DFT results

- CdS3SeZn3 (R3m, #160): AM05 volume 22 Å³ per atom
- Ba2Cl2S (P-3m1, #164): HSE06+D3 volume 32 Å³ per atom
- MoO4Zn (P2_1/c, #14), biaxial ε∥ = -1%, (001) plane: PET-OMAD-S (machine-learned potential) volume 26 Å³ per atom [expt.: unstrained MoO4Zn (P-1): volume = 14.27 Å³/atom (diffraction)]
- RbK2LaBr6 (R3), -1% biaxial strain in the (0001) plane: WC volume 40 Å³ per atom
- CGeSi (P3m1, #156), under an applied pressure of 6 GPa: r2SCAN+SOC volume 13 Å³ per atom
- GeIn2SnSr3 (Imm2, #44): vdW-DF3-opt2 volume 32 Å³ per atom
- Pb2SeTe (P4/nmm): PET-OMat-S (machine-learned potential) volume 33 Å³ per atom
- CdInSc2 (Fm-3m, #225): HISS volume 22 Å³ per atom
- SbOF (R-3m): PBEsol volume 15 Å³ per atom [expt.: SbOF (Pnma): volume = 16.62 Å³/atom (diffraction)]
- Al4LaW2 (I4/mmm, #139): MACE-MPA-0 (machine-learned potential) volume 18 Å³ per atom
- GeO4Si (I-4, #82): SCAN+rVV10 volume 15 Å³ per atom
- PtTe2 (Fd-3m, #227): PBEsol volume 29 Å³ per atom [expt.: PtTe2 (P-3m1): volume = 24.43 Å³/atom (diffraction)]
- GeSi3 (C2/m, #12): LDA volume 20 Å³ per atom
- Hg3MgTe5Zn (R3m, #160): PBEsol volume 33 Å³ per atom
- Cd4HgZnSe6 (P3m1): r2SCAN+SOC volume 28 Å³ per atom
- Rh2Ti (Cmmm, #65), biaxial ε∥ = -0.5%, (001) plane: r2SCAN+SOC volume 14 Å³ per atom
- STe5Zn6 (C222, #21): LDA volume 26 Å³ per atom
- AgAl5Ti (P4/mmm, #123): optB86b-vdW volume 17 Å³ per atom
- layered perovskite F4MgRb2, under uniaxial strain of +2% in the [100] direction: MACE-MPA-0 (machine-learned potential) volume 17 Å³ per atom
- TiSi2-type Ge2Ti, under uniaxial strain of -1.5% in the [001] direction: HSE03 volume 16 Å³ per atom [expt.: unstrained Ge2Ti (Fddd): volume = 15.97 Å³/atom (diffraction)]
- B6NP5 (Pmm2, #25): r2SCAN+D3(BJ)-ATM volume 11 Å³ per atom
- B4CO4 (I-4, #82), under an applied pressure of 5 GPa: r²SCAN volume 7 Å³ per atom
- AlSb3Nb4O16 (P1): r2SCAN50+SOC (remark: doubtful: the cell isn't fully relaxed) volume 14 Å³ per atom
- Sc2AlIn (Fm-3m): r2SCAN+SOC volume 21 Å³ per atom
- Al4AsSb3 (P3m1): r2SCAN+D3(BJ) volume 27 Å³ per atom
- Al2GeLi2Si (P-4m2, #115): PET-OMAD-S (machine-learned potential) volume 17 Å³ per atom
- Mo2SSe7W2 (P1, #1): HSE06+D3(BJ) volume 19 Å³ per atom
- InGaPAs (P3m1), -0.8% biaxial strain in the (10-10) plane: HSE06 volume 24 Å³ per atom
- AsIn4P3 (Pm-3m, #221), under uniaxial strain of +2% in the [110] direction: HSE06 volume 21 Å³ per atom
- SSeSn (Pmn2_1, #31): r2SCAN+D3(BJ) volume 25 Å³ per atom
- Rb2K2SeS (Pmn21): HSE12s volume 34 Å³ per atom
- fluorite-type Al2Pt, under uniaxial strain of +1.2% in the [111] direction: rVV10+SOC volume 18 Å³ per atom [expt.: unstrained Al2Pt (Fm-3m): volume = 17.20 Å³/atom (diffraction)]